{"compound": "OSnZr3", "space_group": "Cmcm, orthorhombic", "method": "DFT (r2SCAN)", "computed VBM–CBM gap [eV]": 0.00}
{"compound": "CaN4", "space_group": "P4/mbm", "method": "DFT (r2SCAN)", "computed VBM–CBM gap [eV]": 0.00}
{"compound": "In2N4W", "space_group": "Fd-3m, cubic", "method": "r2SCAN+rVV10", "computed VBM–CBM gap [eV]": 1.98}
{"compound": "BaCdO6Ti2", "space_group": "Fm-3m, cubic", "method": "hybrid DFT (HSE06)", "computed VBM–CBM gap [eV]": 1.87}
{"compound": "PaFeSb", "space_group": "F-43m", "method": "hybrid DFT (HSE06)", "computed VBM–CBM gap [eV]": 0.13}
{"compound": "As2CaGa2Si2", "space_group": "R-3m, rhombohedral", "method": "hybrid DFT (HSE06)", "computed VBM–CBM gap [eV]": 0.75}
{"compound": "AgBCdS3", "space_group": "Cc, monoclinic", "method": "DD-RSH-CAM with spin-orbit coupling", "computed VBM–CBM gap [eV]": 2.92}
{"compound": "Zn3BeSe4", "space_group": "P-43m", "method": "G0W0 with spin-orbit coupling", "computed VBM–CBM gap [eV]": 3.27}
{"compound": "InMn3O6", "space_group": "Ia-3, cubic", "method": "hybrid DFT (HSE06)", "computed VBM–CBM gap [eV]": 2.70}
{"compound": "Fe2O3", "space_group": "C2/c, monoclinic", "method": "r2SCAN+U", "computed VBM–CBM gap [eV]": 2.27, "experiment": "Fe2O3 (phase not stated): band gap = 2.2 eV (bulk)"}
{"compound": "thortveitite (O7Sc2Si2)", "method": "hybrid DFT (HSE06)", "computed VBM–CBM gap [eV]": 6.39}
{"compound": "ordered Mg0.5Zn2.5N2", "space_group": "C2, monoclinic", "method": "hybrid DFT (HSE06)", "computed VBM–CBM gap [eV]": 1.23}
{"compound": "HIRb2Se", "space_group": "R3m, rhombohedral", "method": "hybrid DFT (HSE06)", "computed VBM–CBM gap [eV]": 4.17}
{"compound": "alpha-SnS", "space_group": "Pnma", "method": "r2SCAN+D4", "computed VBM–CBM gap [eV]": 1.04, "experiment": "band gap = 1.09 eV (orthorhombic (GeS-type, Pnma), single crystal, 300 K, optical absorption)"}
{"compound": "KLiLaTaO5", "space_group": "P4/nmm", "method": "hybrid DFT (HSE06)", "computed VBM–CBM gap [eV]": 4.93}
{"compound": "TlTaO3", "space_group": "Pm-3m", "method": "r2SCANh", "computed VBM–CBM gap [eV]": 1.49}